Formula & Symmetry & Case & measured & Functional & Remark & Result \\
\hline
Hg5S3Te2 & R3m & - & - & r²SCAN & - & unit-cell parameter a 4.370 Å; lattice constant c 53.84 Å; mass density 7.577 g cm⁻³; average nearest-neighbour interatomic distance 2.615 Å; separation of the closest pair of atoms 2.538 Å \\
CsRbBrI & I4/mmm, #139 & - & - & GGA-PBEsol & - & bulk modulus B$_{0}$ 15 GPa \\
SnGe3 & P3m1 & - & - & r²SCAN & - & D(E) averaged from about 0.4 eV below to about 0.4 eV above E$_{F}$ 0.073 states/eV per atom; highest Γ-point phonon frequency of the simulation cell 272.6 1/cm \\
NiAs-type CrSb & P63/mmc & (10-10) surface, 13.9 Å film & - & DFT-LDA & doubtful: a reported test of magnetic order or of stability may not show what is said of it & spin polarisation near the Fermi level 38.83 % \\
HfZrS$_{4}$ & C2/m, #12 & - & - & PBE+D3(BJ) & - & formation energy per atom -1.7 eV per atom \\
OsSnS & Pmn2$_{1}$, #31 & (1 0 0) surface, slab thickness = 6.1 Å & - & PBE0@PBE & doubtful: the step to a band edge, which was taken from another method's bands, may not hold here & electron affinity χ 3.9 eV \\
RuCoSi$_{2}$ & P2$_{1}$, #4 & (0 0 1) surface, slab thickness = 13.7 Å & - & DFT-LDA & doubtful: it includes the strain energy of another functional's geometry & surface formation energy 2.4 J m⁻² \\
CaZn$_{2}$Sb$_{2}$ & P$\bar{3}$m1, #164 & - & band gap 0.26 eV (polycrystal, thermal gap from the Seebeck maximum) & DFT-LDA & - & theoretical E$_{g}$ 0.0 eV \\
NaLiSrGeS$_{4}$ & I$\bar{4}$, #82 & - & - & DFT-LDA & - & hole conductivity effective mass (directional harmonic mean) 1.235 mₑ \\
Cu$_{3}$AgCl$_{4}$ & P$\bar{4}$3m, #215 & - & - & PET-OMAD-S (machine-learned potential) & - & average volume per atom 20 Å3/atom \\
SnSSe & C2/m, #12 & sheet, 1 layer thick & - & PBEsol+D3 & - & ionisation energy 6.3 eV \\
Sn$_{2}$SeTe & R$\bar{3}$m, #166 & (11$\bar{2}$0) surface, slab thickness = 8.6 Å & - & GGA-PBE & - & ionisation energy 4.4 eV \\